| Formula | Space group | Case | Theory | Remark | Result | lab value |
|---|---|---|---|---|---|---|
| rhombohedral SrBaTeS | R3m, No. 160 | - | r²SCAN+rVV10 and r²SCAN | - | electron Frohlich coupling 1.73; electron polaron binding 46 meV; electron polaron mass 0.58 m_e; hole Frohlich coupling 2.14; hole polaron binding 57 meV; hole polaron mass 1.1 m_e | - |
| 6H-zinc selenide | - | - | r²SCAN | without LO-TO splitting | top optical phonon 243 cm-1 | ZnSe (zinc blende, F-43m): highest zone-centre phonon 205 cm⁻¹ (powder, 300 K, Raman scattering) |
| monoclinic SnSr2SbP | P21/m, No. 11 | - | HSE06 + spin-orbit coupling | - | undoped carriers of each sign (600 K) 1.7e+16 per cm³; undoped carriers of each sign (900 K) 4.6e+17 per cm³ | - |
| trigonal SnSb4Te7 | P-3m1, No. 164 | at T = 300 K | r²SCAN+rVV10 | - | frequency below which heat is carried in 100 nm grains (50%) 41 cm-1; frequency below which heat is carried in 100 nm grains (90%) 114 cm-1 | - |